compound; symmetry; method; result; measured
HfTiAsP; P63mc; DFT (PBEsol); compression modulus 142 GPa; -
Sr2CoWO6; Fm-3m; PET-OMat-S (machine-learned potential); V/N 12.9 A^3/atom; Sr2CoWO6 (P21/c): volume = 12.39 Å³/atom (diffraction)